1. rhombohedral ordered In₀.₅GaAl₀.₅S₃ [R3, rhombohedral]: PBEsol hole conductivity effective mass (directional harmonic mean) 0.599 m0
2. Zn3Ge2 [P4/mbm]: r2SCAN (remark: doubtful) density of states N(E) averaged over approximately EF ± 0.2 eV 0.432 states/eV per atom
3. GeSi4C4Sn [R3m], -0.8% biaxial strain in the (0001) plane: PBE (remark: doubtful) elastic strain energy 1.946 meV/atom
4. rhombohedral ordered In₀.₅Ga₀.₅N [R3m, rhombohedral]: PBEsol (remark: doubtful: it includes the strain energy of another functional's geometry) heat of formation -0.2 eV per atom
5. trigonal PdK₂C₂ [P3̄m1, trigonal]: PBE average volume per atom 24 Å³ per atom
6. tetragonal ordered CuCl₀.₈Br₀.₂ [I4/mmm, tetragonal]: PBE+D3(BJ) (remark: doubtful: it includes the strain energy of another functional's geometry) heat of formation -0.2 eV per atom
7. monoclinic ordered Bi₂S₀.₅Se₀.₅Te₂ [C2/m, monoclinic], at 6 GPa: PET-MAD-S 1.6+D3(BJ) (machine-learned potential) average volume per atom 28 Å³ per atom
8. cubic BaF2 [Fm-3m], -2% biaxial strain in the (110) plane: MACE-MPA-0 (machine-learned potential) (remark: without LO-TO splitting) top zone-centre optical mode 254 cm-1; vs lab value: unstrained BaF2 (fluorite, Fm-3m): highest zone-centre phonon = 240.9 cm⁻¹ (single crystal, 300 K, Raman spectroscopy)
9. monoclinic SnZrSr₂O₆ [C2/m, monoclinic], +0.75% biaxial strain in the (001) plane: SevenNet-0 (machine-learned potential) average volume per atom 14 Å³ per atom
10. orthorhombic Al₂YN₃ [Cmc2₁, orthorhombic], +1% uniaxial strain along [010]: SevenNet-0+D3(BJ) (machine-learned potential) average volume per atom 12 Å³ per atom
11. trigonal Al₂MoTi [P3m1, trigonal]: PBE average volume per atom 16 Å³ per atom
12. trigonal MoWNb [P3m1, trigonal], at 4 GPa: PW91 density of states N(E) averaged over approximately EF ± 0.2 eV 0.496 states/eV per atom, mean Fermi speed 7.846 10⁵ m/s
13. trigonal ordered Bi₂SbTe₂.₅Se₀.₅ [P3m1, trigonal], +3% biaxial strain in the (0001) plane: PBEsol+D3(BJ) calculated band gap 0.0 eV
14. orthorhombic Ni₅CuFe₂ [Pmmm, orthorhombic], +0.5% biaxial strain in the (001) plane: MACE-MPA-0 (machine-learned potential) average volume per atom 11 Å³ per atom
15. alpha-NaS, +2% biaxial strain in the (0001) plane: PBE average volume per atom 24 Å³ per atom; vs lab value: unstrained NaS (R-3m): volume = 26.23 Å³/atom (diffraction)
16. CdTeMoO6 [P-421m]: rev-vdW-DF2 cell parameter a 5.301 Å, length of lattice vector c 9.057 Å, volumetric mass density 5.637 g/cm^3, average nearest-neighbor distance 1.880 Å; vs lab value: a = 5.286 Å (tetragonal), density = 5.682 g/cm³ (tetragonal, X-ray density from lattice parameters)
17. lanarkite-type MoPb₂O₅: PET-OMat-S (machine-learned potential) average volume per atom 18 Å³ per atom; vs lab value: volume = 16.98 Å³/atom (diffraction)
18. Pb2TiSnO6 [Amm2]: TPSS calculated band gap 2.3 eV
19. monoclinic WTiO₅ [Cc, monoclinic]: PET-MAD-S 1.6 (machine-learned potential) (remark: without LO-TO splitting) top zone-centre optical mode 978 cm-1
20. Ti2Cd [I4/mmm]: PBE lowest q = 0 optical phonon frequency ν_opt (minus sign if imaginary) 99.85 cm-1
21. rhombohedral ordered In₀.₅GaAl₀.₅Se₃ [R3, rhombohedral]: PBE average volume per atom 23 Å³ per atom
22. cubic TaFeCaSrO₆ [F4̄3m, cubic]: r2SCAN highest spin magnetic moment among all atomic sites 4.142 μ_B
23. orthorhombic Al₃Mo₄Sc₂C₃ [Cmcm, orthorhombic]: PBE density of states N(E) averaged over approximately EF ± 0.4 eV 0.581 states/eV per atom
24. B2 W₀.₅Mo₀.₅, started as P4/mmm: AM05 density of states N(E) averaged over approximately EF ± 0.2 eV 0.526 states/eV per atom, G_Hill 147.4 GPa, VRH-averaged elastic modulus E 381.1 GPa, elastic constant C11 534.6 GPa, elastic constant C12 193.0 GPa, elastic constant C44 133.5 GPa